Simulation summary

Zn6SeTe5 in Pmm2 was studied in r2SCAN0, where its computed smallest direct gap equals 2.921 eV. Within r2SCAN0, ordered Mg0.5Zn0.5O in R3m (+1.2% equibiaxial strain in (10-10)) is found to have a computed smallest direct gap of 4.365 eV. Experiment gives Mg0.5Zn0.5O (alloy, P63mc) a band gap of 4.5 eV (film). Within SOGGA, 3C-AlN is found to have a computed smallest direct gap of 4.017 eV. In experiments on AlN (F-43m), the smallest direct gap is 5.93 eV (film, spectroscopic ellipsometry). Within HSE06+D3, epsilon-InSe in P-6m2 is found to have a computed smallest direct gap of 1.228 eV. In experiments on InSe (P-6m2), the band gap is 1.31 eV (4 K, near-band-edge photoluminescence peak).